r2SCAN+rVV10 run on KZnCO3F in #187 (remark: doubtful) finished: direction-averaged hole mass mh (harmonic mean) = 2.408 m_0
WC run on A15 Nb3Sn in Pm-3n finished: density of states N(E) averaged over approximately EF ± 0.2 eV = 1.447 states/eV per atom
PET-OMAD-S (machine-learned potential) run on K2AgBi in #63, -1.5% [100] uniaxial strain finished: energy difference ΔE with respect to the unstrained lattice = 0.806 meV per atom, uniaxial tensile stress (negative in compression) = -0.509 GPa
PBEsol run on Hg2AsI in #166 finished: mass per unit volume = 9.446 g cm⁻³, nearest-neighbor distance averaged over all atoms = 2.890 Å, lattice constant a = 4.133 Å, unit-cell parameter c = 21.50 Å, average of the 3 shortest interatomic distances from the Hg site = 2.782 Å
PBEsol run on antiperovskite Ti3AlN finished: lowest ω_opt(Γ) (< 0 if imaginary) = 181.8 cm^-1
r2SCAN+rVV10 run on HfTiO4 in I-4m2 (remark: doubtful) finished: conduction-band effective mass = 0.84 m_0
PBE run on B2 ScRu in #221, (111) in-plane biaxial strain of +3% finished: atomic volume = 17 Å³/atom; vs lab value: unstrained ScRu (Pm-3m): volume 16.43 Å³/atom (diffraction)
PBEsol run on PtAg3 in #221 finished: lowest ω_opt(Γ) (< 0 if imaginary) = 117.7 cm^-1
PBE0@PBE run on Cs2NaAlCl6 in #225, (001) plane strained biaxially by -3%, remaining dimensions unchanged finished: calculated band gap = 6.5 eV
HSE06@PBE run on GeBi2Sb2Te7 in #164, (0001) in-plane biaxial strain of +1.5% (remark: doubtful: the step to a band edge, which was taken from another method's bands, may not hold here) finished: calculated minimum vertical band gap = 0.340 eV
PBE run on B8 AlP, (0001) in-plane biaxial strain of +1% finished: average vF = 6.415 10⁵ m/s, mean in-plane stress (negative in compression) = 1.839 GPa
r²SCAN run on YMoSe3 in #156, (0001) in-plane biaxial strain of +3.6% finished: magnetization M = 0.5 Bohr magnetons per atom